{"compound": "rock-salt SnSe", "space_group": "Fm-3m", "system": "+2.4% uniaxial strain along [110], other dimensions held", "method": "PBEsol", "lowest optical phonon frequency at Γ (imaginary shown as negative) [cm⁻¹]": -33.62}
{"compound": "Na2CdSnSe4", "space_group": "I-4", "system": "on the lattice of Na2CdSnS4", "method": "r2SCAN", "calculated energy gap [eV]": 2.09}
{"compound": "gallium nitride (GaN)", "space_group": "R3m", "system": "+1.6% biaxial strain in the (0001) plane", "method": "PBEsol", "remark": "without LO-TO splitting", "ω_max(Γ) [cm⁻¹]": 690, "lab value": "unstrained GaN (F-43m): highest zone-centre phonon 552 cm⁻¹"}
{"compound": "lithium mercury bromide Li2HgBr4", "space_group": "I-42m", "system": "at 1.5 GPa", "method": "PET-OMAD-S+D3(BJ) (machine-learned potential)", "volume per atom [Å³/atom]": 24.3}
{"compound": "hafnium vanadium tungsten oxide HfV2WO10", "space_group": "P4", "method": "PET-OMat-S (machine-learned potential)", "bulk modulus B [GPa]": 101}
{"compound": "Pb5SeTe4", "space_group": "C2/m", "system": "+1% biaxial strain in the (010) plane", "method": "PET-OMat-S (machine-learned potential)", "strain energy [meV per atom]": 1.464, "average in-plane normal stress (+ tensile, − compressive) [GPa]": 0.648}
{"compound": "Mg-Y-Zn-Hg compound MgYZn2Hg", "space_group": "I-4m2", "method": "PBEsol", "ΔE_f [eV/atom]": -0.33}
{"compound": "Ga2AlN2As", "space_group": "Imm2", "method": "PET-OMat-S (machine-learned potential)", "ΔE_f [eV/atom]": -0.42}
{"compound": "La6AsP3Se2", "space_group": "C2", "method": "r2SCAN", "volume per atom [Å³/atom]": 28.4}
{"compound": "tetragonal palladium oxide", "space_group": "P42/mmc", "system": "+1% uniaxial strain along [001]", "method": "LDA", "volume per atom [Å³/atom]": 12.0, "lab value": "unstrained PdO (P42/mmc): volume 12.23 Å³/atom (diffraction)"}
{"compound": "GaPSiS", "space_group": "P3m1", "method": "r²SCAN+D3(BJ)", "ΔE_f [eV/atom]": -0.48}
{"compound": "cesium thallium zirconium fluoride CsTlZrF6", "space_group": "P312", "method": "PBEsol", "Debye temperature from elastic wave velocities [K]": 131.3}
{"compound": "titanium tantalum carbide TiTaC2", "space_group": "P4mm", "method": "BEEF-vdW", "electronic DOS in a window of about ±0.4 eV centered on the Fermi energy [states/eV per atom]": 0.300}
{"compound": "3R-WS2", "space_group": "R3m", "system": "+1.5% biaxial strain in the (0001) plane", "method": "GFN1-xTB (tight binding)", "remark": "doubtful: it relaxed to a cell whose proportions differ from the given one's by over 8%", "strain energy [meV per atom]": 5.598, "average in-plane normal stress (+ tensile, − compressive) [GPa]": 3.431}
{"compound": "Ba2AuO2F", "space_group": "R-3m", "method": "PBEsol", "static k value": 14.1}
{"compound": "lithium orthoniobate (Li3NbO4)", "space_group": "I4/mmm", "system": "-0.75% biaxial strain in the (110) plane", "method": "PBEsol", "remark": "doubtful", "average ε_∞": 4.943, "zero-frequency electronic refractive index (directional average)": 2.223}
{"compound": "tantalum molybdenum nitride TaMo2N3", "space_group": "R32", "method": "PET-OMat-S (machine-learned potential)", "remark": "without LO-TO splitting", "ω_max(Γ) [cm⁻¹]": 559}
{"compound": "In2PAs", "space_group": "P3m1", "system": "-2.4% biaxial strain in the (0001) plane", "method": "PBEsol", "lowest optical phonon frequency at Γ (imaginary shown as negative) [cm⁻¹]": 34.10}
{"compound": "Ga3AlP2Sb2", "space_group": "R3m", "system": "-1.2% uniaxial strain along [11-20]", "method": "PBEsol", "lowest optical phonon frequency at Γ (imaginary shown as negative) [cm⁻¹]": 38.15}
{"compound": "rock-salt BaO", "space_group": "Fm-3m", "method": "AFQMC", "cohesive energy of the solid [eV/atom]": 5.112, "lab value": "cohesive energy 233.3 kcal/mol (experimental atomization energy per formula unit)"}
{"compound": "Al", "space_group": "Fm-3m", "system": "-2.4% uniaxial strain along [111]", "method": "PET-OMat-S (machine-learned potential)", "strain energy [meV per atom]": 2.497, "stress along the uniaxial loading direction (positive for tension) [GPa]": -2.001}
{"compound": "lonsdaleite-type tin", "system": "-1.5% biaxial strain in the (0001) plane, other dimensions held", "method": "r2SCAN", "avg. NN distance r_NN [Å]": 2.809, "minimum first-shell distance around Sn [Å]": 2.809, "maximum distance from Sn to its first-shell neighbors [Å]": 2.835}
{"compound": "YAl2CNO", "space_group": "R-3m", "method": "MACE-MPA-0 (machine-learned potential)", "volume per atom [Å³/atom]": 12.4}
{"compound": "MgLa2SnO6", "space_group": "R-3", "method": "optPBE-vdW", "calculated energy gap [eV]": 3.98}
{"compound": "Sc-Au-Ag compound Sc2AuAg", "space_group": "P4/mmm", "method": "HSE06", "electronic DOS in a window of about ±0.2 eV centered on the Fermi energy [states/eV per atom]": 0.546, "average band velocity magnitude at E_F [10⁵ m/s]": 6.342}
{"compound": "cadmium antimonide CdSb2", "space_group": "I4122", "system": "+0.75% biaxial strain in the (110) plane", "method": "PBEsol", "remark": "without LO-TO splitting", "ω_max(Γ) [cm⁻¹]": 170}
{"compound": "AgCuCdGeS4", "space_group": "I-4", "method": "PET-MAD-S 1.6+D3(BJ) (machine-learned potential)", "bulk modulus B [GPa]": 68}
{"compound": "lead cadmium selenide PbCd4Se5", "space_group": "I-4", "method": "HSE06", "calculated min. direct gap [eV]": 2.352}
{"compound": "MoPt5", "space_group": "Cmmm", "method": "SOGGA11", "ΔE_f [eV/atom]": -0.22}
{"compound": "tantalum tungsten molybdenum sulfide TaWMo2S8", "space_group": "P3m1", "method": "r²SCAN+D3(BJ)", "crystallographic density D_x [g cm⁻³]": 6.155, "avg. NN distance r_NN [Å]": 2.417, "cell parameter a [Å]": 3.208, "c-axis lattice parameter [Å]": 24.61, "mean Mo-site bond distance (CN = 6) [Å]": 2.409}
{"compound": "Ca2LaSc", "space_group": "P4mm", "system": "on the lattice of Ca2LaY", "method": "WC", "electronic DOS in a window of about ±0.2 eV centered on the Fermi energy [states/eV per atom]": 1.490, "average band velocity magnitude at E_F [10⁵ m/s]": 1.311}
{"compound": "InGaB2As4", "space_group": "Amm2", "system": "on the lattice of InGaB2P4", "method": "r2SCAN", "calculated energy gap [eV]": 0.00}